DFT results

In experiments on GaN (P63mc), the volume is 11.52 Å³/atom (diffraction). Within r²SCAN+rVV10, NaCl-type GaN is found to have a volume of 9.4 Å³ per atom. The (30-31) surface plane of hexagonal ScHf₃Zr₂ (P-62m) was studied in DFT (r2SCAN), where its work function Φ equals 3.32 eV. The (001) surface plane of orthorhombic SrGaAs (Pnma) was studied in DFT (r2SCAN), where its r2SCAN molecular adsorption energy of H₂ equals -0.09 eV. Within hybrid DFT (HSE06), triclinic Bi₃SbO₇ (P-1) is found to have a HSE06 Fermi surface complexity factor for electrons of 2, a smallest principal electron effective mass (HSE06) of 0.76 m0, a HSE06 electron effective mass along the heaviest direction of 1.82 m0, a minimum same-k energy spacing from the lowest conduction band to the next near the conduction band minimum in HSE06 of 0.19 eV, an assured Fermi surface complexity factor for electrons from HSE06 of 2 and an assured electron DOS mass mde calculated with the HSE06 hybrid functional of 1.58 m0. Within an optimally tuned hybrid with spin-orbit coupling, calcium-ferrite-type CaGa₂O₄ is found to have a calculated band gap of 5.82 eV. Within DFT (r2SCAN), Cu3VTe2Se2 (Cmm2) is found to have a magnetic moment per atom of 0.00 Bohr magnetons per atom. Mg26ZnSe27 (Fm-3m) was studied in B3LYP, where its enthalpy of formation equals -1.42 eV atom⁻¹. The (112) surface plane of orthorhombic Mn₃Fe (Immm) (slab: large) was studied in DFT (r2SCAN), where its C adsorption energy (r2SCAN) equals 1.89 eV, its O adsorption energy (r2SCAN) equals -1.40 eV and its E_ads(C) − E_ads(O) (r2SCAN) equals 3.29 eV. Within DFT (r2SCAN), triclinic Tc₄Fe₃Ga₂ (P-1) is found to have a mass per unit volume of 9.65 g/cm^3, an energy above the lowest-energy combination of other phases of 103 meV atom⁻¹, a crystal binding energy relative to isolated atoms of 5.03 eV atom⁻¹ and a DOS(EF) of 0.72 per eV per atom. Within HSE06+D3, ZnSnC8O8N12H20Cl4 (P-1) is found to have a calculated minimum direct band gap of 4.63 eV, a calculated energy gap including spin-orbit interaction of 4.57 eV, a mass per unit volume of 2.11 g/cm^3 and an energy above the lowest-energy combination of other phases of 47 meV atom⁻¹. Within r²SCAN+rVV10, orthorhombic Hg₂BeTe₃ (Imm2) is found to have an enthalpy of formation of -0.23 eV atom⁻¹. Within DFT (r2SCAN), orthorhombic SmTiCo₁₁ (Imm2) (remark: 4f moments left out) is found to have a largest local moment of 1.97 Bohr magnetons, a magnetic polarization J of 1.24 T, an absolute value of the spin polarization at EF of 41 % and an energy advantage of parallel spin alignment over the best alternative arrangement of 102 meV per magnetic atom. Within DFT (r2SCAN), orthorhombic GdYAl (Pnma) is found to have a mass per unit volume of 5.61 g/cm^3, an energy above the lowest-energy combination of other phases of 11 meV atom⁻¹, a crystal binding energy relative to isolated atoms of 4.24 eV atom⁻¹ and a DOS(EF) of 0.49 per eV per atom. Within hybrid DFT (HSE06), PbCuAsO4 (P-1) is found to have a calculated band gap of 3.29 eV. trigonal Ti₅MoN₆ (P3₁12) was studied in DFT (r2SCAN), where its magnetic moment per atom equals 0.00 Bohr magnetons per atom. Within DFT (r2SCAN), Ga in an interstitial position (Gaᵢ) in monoclinic Zr₄N₅ (C2/m) is found to have a change in total magnetic moment of the cell on adding one Ga atom of 0.00 Bohr magnetons. Within hybrid DFT (HSE06), tetragonal MgGaAlSe₄ (I-4) is found to have a volume of 25.7 Å³ per atom. Within r²SCAN+rVV10, cubic Nb₃Ni (Fm-3m) is found to have a mass per unit volume of 8.73 g/cm^3, an energy above the lowest-energy combination of other phases of 170 meV atom⁻¹, a crystal binding energy relative to isolated atoms of 6.26 eV atom⁻¹ and a DOS(EF) of 0.61 per eV per atom. Within DFT (r2SCAN), MoNi2Ir (Pnma) is found to have a mass per unit volume of 13.36 g/cm^3, an energy above the lowest-energy combination of other phases of -5 meV atom⁻¹, a crystal binding energy relative to isolated atoms of 5.69 eV atom⁻¹ and a DOS(EF) of 0.69 per eV per atom. Within DFT-LDA, tetragonal Sc₃Ir₄Zn (P4/mmm) is found to have an enthalpy of formation of -0.85 eV atom⁻¹. Within r²SCAN+rVV10, AgGa3(NO2)4(NO3)16 (P1) is found to have a G of 8 GPa and a Young's modulus (Y) of 20 GPa. L10 TiGa (P4/mmm) was studied in DFT (r2SCAN), where its G equals 81 GPa and its Young's modulus (Y) equals 201 GPa. orthorhombic NdNiAl₂ (Cmcm) was studied in DFT (r2SCAN), where its enthalpy of formation equals -0.63 eV atom⁻¹. Within DFT (r2SCAN), the (221) surface plane of CsCl-type USb is found to have a surface energy of 0.75 J/m^2. Within the study of a defect in HSE06 (with r²SCAN's lattice and size correction), Cr on Ga's site in BaGa4O7 (C2/c) is found to have a HSE06 donor charge transition level below the conduction band minimum of 1.74 eV, a defect acceptor ionization energy EA − EV calculated with HSE06 of 4.20 eV and a deepest defect energy level above the VBM or below the CBM, whichever is closer (DFT-HSE06) of 1.74 eV. tetragonal La₉Ni₅O₁₉ (P4/mmm) was studied in DFT (r2SCAN), where its mass per unit volume equals 7.13 g/cm^3, its energy above the lowest-energy combination of other phases equals 10 meV atom⁻¹, its crystal binding energy relative to isolated atoms equals 6.30 eV atom⁻¹ and its DOS(EF) equals 0.07 per eV per atom. orthorhombic Ti₃NbIr₂ (Cmmm) was studied in DFT (r2SCAN), where its enthalpy of formation equals -0.74 eV atom⁻¹. Within DFT (r2SCAN), the (10-10) surface plane of hexagonal Al₃BC₃ (P6₃/mmc) is found to have a surface energy of 1.67 J/m^2. gamma-GaSe (R3m) was studied in vdW-DF3-opt2, where its magnetic moment per atom equals 0.00 Bohr magnetons per atom. Within DFT (r2SCAN), orthorhombic Ca₂Pd₄Al₃ (Cmce) is found to have a r2SCAN square-wire resistivity ρ (w = 8 nm, T = 300 K) of 43.3 uOhm cm. A neutral Mn monovacancy (V_{Mn}) in tetragonal MnFe₃Al₄ (P4/mmm) (Mn-rich) was studied in DFT (r2SCAN), where its ΔEf equals 1.66 eV. The (110) surface of NiPdSi2 (Pmc21) (slab: large) was studied in RPBE, where its H₂O adsorption energy (RPBE) equals -0.13 eV, its NH₃ adsorption energy (RPBE) equals -0.63 eV and its RPBE adsorption energy difference (H₂O minus NH₃) equals 0.501 eV.